| Compound | Space group | Case | Method | Remark | Result | observed |
|---|---|---|---|---|---|---|
| Sc2Au | Pnma | (100) surface | r2SCAN | - | surface energy 1.47 J m⁻² | - |
| FeSi31 | I-43m | - | r2SCAN | - | total magnetic moment per atom 0.12 μB per atom | - |
| ZrCu$_2$Zn | Fm-3m, no. 225 | - | r2SCAN+rVV10 | - | mean atomic volume 14.4 Å3/atom | volume 14.75 Å³/atom (diffraction) |
| SrGaGeH | P3m1, no. 156 | - | r2SCAN+rVV10 | - | mean atomic volume 18.9 Å3/atom | - |
| Au$_2$HfAl | Fm-3m, no. 225 | (110) facet | r2SCAN+rVV10 | - | E$_{vac}$ − E$_F$ 4.71 eV | - |
| Si$_{31}$Bi | I-43m, no. 217 | - | r2SCAN | - | total magnetic moment per atom 0.00 μB per atom | - |
| ordered Cd$_{0.25}$Zn$_{0.75}$Se | P-43m, no. 215 | sodium substitutional on cadmium (NaCd) | the study of a defect (r2SCAN, against HSE06's band edges, with one trapped carrier's self-interaction removed) | - | defect formation energy at mid-gap under the most favorable growth conditions 0.58 eV | - |
| BiGa$_{15}$N$_{16}$ | P3m1, no. 156 | - | HSE06 with spin-orbit coupling | - | calculated band gap 1.39 eV | - |
| YMg2Ga2 | P4/mmm | (110) surface | r2SCAN | - | surface energy 1.04 J m⁻² | - |
| Ga$_{27}$SbAs$_{26}$ | F-43m, no. 216 | - | r2SCAN | - | crystallographic density D$_x$ 5.29 g/cc; decomposition energy ΔE$_d$ (compound minus competing phases) 5 meV/atom; cohesive energy 3.29 eV atom⁻¹ | - |
| Ga$_{15}$BN$_{16}$ | P3m1, no. 156 | - | r2SCANh | - | mean atomic volume 10.9 Å3/atom | - |
| GeSi$_{31}$ | I-43m, no. 217 | (411) facet | r2SCAN | - | surface energy 1.55 J m⁻² | - |
| wurtzite aluminium nitride | - | nickel substitutional on aluminum (NiAl) | r2SCAN, against HSE06's band edges | - | donor level below the CBM 4.83 eV; energy of the defect's acceptor level (E$_{VBM}$ = 0) 2.69 eV; energy separation between the deepest defect level and the nearest band edge 2.69 eV | - |
| barium metatantalate | P-31m, no. 162 | - | GW (G₀W₀@r2SCAN) | - | calculated band gap 6.63 eV | BaTa2O6 (orthorhombic): band gap 4.1 eV |
| Ga27As26S | F-43m | - | r2SCANh | - | mean atomic volume 22.8 Å3/atom | - |
| Ca15MnS16 | Im-3m | - | r2SCAN | - | mean atomic volume 22.8 Å3/atom | - |
| β-Ga2O3 | C2/m | Ni on Ga's site | the study of a defect (r2SCAN, against HSE06's band edges) | - | defect formation energy at mid-gap under the most favorable growth conditions 1.05 eV | - |
| zinc-blende GaBi | F-43m | - | r2SCAN | - | bulk modulus B 43 GPa | - |
| ZB indium(III) phosphide | - | (311) facet | r2SCAN+rVV10 | may be polar | surface energy 1.03 J m⁻² | InP (F-43m): surface energy 0.86 J/m² ((110) face, fracture surface energy) |
| Sc2Au2Sn | P4/mbm | (100) surface | r2SCAN | - | E$_{vac}$ − E$_F$ 4.38 eV | - |
| D022-scandium trialuminide | - | - | r2SCAN+rVV10 | - | formation energy per atom -0.38 eV atom⁻¹ | ScAl3 (L12 ordered cubic, Pm-3m): formation enthalpy -174 kJ/mol, or -0.451 eV/atom (300 K) |
| β-trilithium phosphate | - | gap: HSE06, wavelength: 589, thickness: 500 | an independent-particle absorption spectrum (r2SCAN, shifted to HSE06's gap) | - | Abbe value 86.7 | - |
| hexagonal hafnium diboride | - | - | r2SCAN+rVV10 | - | crystallographic density D$_x$ 11.25 g/cc; decomposition energy ΔE$_d$ (compound minus competing phases) -277 meV/atom; cohesive energy 7.54 eV atom⁻¹; DOS at E$_F$ 0.09 per eV per atom | density 11.19 g/cm³, cohesive energy 494 kcal/mol (derived from the formation enthalpy) |
| beta-vanadia | P2$_1$/m, no. 11 | - | r2SCAN+rVV10 | - | total magnetic moment per atom 0.00 μB per atom | - |